Computed values

PBEsol gives OsCoSn4 in I422 a near-Fermi-level density of states (DOS, window half-width ≈ 0.2 eV) of 0.567 states/eV per atom.
r2SCAN+rVV10 predicts that ordered Hf₀.₅Zr₀.₅S₀.₂₅Se₁.₇₅ in P3m1, no. 156 ((0001) in-plane biaxial strain of +1.5%) has a calculated E_g (direct) of 1.357 eV.
MACE-MPA-0 (machine-learned potential) gives IrRu₇ in P6̄m2, no. 187 a formation energy from the elements of 0.0 eV atom⁻¹.
ωB97X predicts that Lu₃Ca₃As₂PS₃ in Cm, no. 8 has a calculated energy band gap of 5.3 eV.
r2SCAN+D3(BJ) gives ordered Hf₀.₄Zr₀.₆Se₀.₈Te₁.₂ in Cm, no. 8 (ε_[100] = -4.5%, uniaxial) a lattice parameter along the a axis of 23.09 Å, a b lattice parameter of 3.891 Å, a lattice parameter c of 9.726 Å, a volumetric mass density of 6.672 g cm⁻³, a nearest-neighbor distance averaged over all atoms of 2.737 Å and a minimum distance from Hf to its nearest neighbors of 2.655 Å.
PBEsol gives CrInCs₂Br₆ in Fm3̄m, no. 225 (remark: not the ground state) a bulk elastic modulus of 21 GPa.
LDA predicts that rhombohedral MoS₂ has a V/N of 17 A^3/atom. Measurements on it find a volume of 17.61 Å³/atom (diffraction).
r²SCAN gives Ta₂HfSiC₄ in P3m1, no. 156 (lattice fixed to that of HfTi₂SiC₄) a near-Fermi-level density of states (DOS, window half-width ≈ 0.2 eV) of 0.165 states/eV per atom.
TM predicts that NiIrFe₄Si₂ in P4̄m2, no. 115 has a net magnetization of 1.2 μ_B/atom.
PBEsol gives Cs2PbHgCl6 in P4/mmm (P4/mmm order with 67% unlike pairs) a V/N of 32 A^3/atom.
MACE-MPA-0 (machine-learned potential) predicts that Co₂ZrP₂ in P3̄m1, no. 164 has an elastic stiffness constant C44 of 97.50 GPa, a Poisson's ratio from the Hill-averaged bulk and shear moduli of 0.289, a longitudinal sound velocity v_l (polycrystalline) of 6.266 km/s, a polycrystalline transverse sound velocity of 3.412 km/s and a Debye temperature (elastic) of 469.0 K.
PBE gives YCr3Ga2 in P6/mmm a formation energy from the elements of 0.0 eV atom⁻¹.
PBEsol gives AuTl₂K₃O₂Te in P4̄m2, no. 115 a calculated energy band gap of 0.6 eV.
PET-OMat-S (machine-learned potential) gives Hg5Se2Te3 in Immm (remark: without LO-TO splitting) an ω_max(Γ) of 119 cm^-1.
PBEsol predicts that PdNaCsSi₂ in P6̄m2, no. 187 has a CBM effective mass of 0.33 mₑ.
PBEsol+D3(BJ) gives ordered Cs₀.₄Na₀.₂Li₀.₄Br in P1, no. 1 (ε_[100] = +3%, uniaxial) a calculated energy band gap of 4.1 eV.